First-principles data

TaNi (P4/nmm) by MS-PBEl → average volume per atom 14 Å³/atom
CaRu2Ge2 (I4/mmm) by optB88-vdW → formation energy per atom -0.4 eV/atom
GeO2 (Pa-3) by DFT-PBEsol → average volume per atom 9 Å³/atom [experiment: GeO2 (P42/mnm): volume = 9.21 Å³/atom (diffraction)]
rhombohedral alite (Ca3SiO5), biaxially strained by -2.4% in the (10-10) plane by DFT-PBEsol → c 24.46 Å, D_calc 3.223 g/cm3, mean nearest-neighbour distance 1.930 Å, shortest Ca–neighbor distance in the first coordination shell 2.267 Å, longest Ca bond length in the first coordination shell 2.495 Å, ε⊥ (normal to the (10-10) plane) 1.846 % [experiment: unstrained Ca3SiO5 (hatrurite, R3m): a = 7.15, c = 25.56 Å, density = 3.02 g/cm³ (X-ray density)]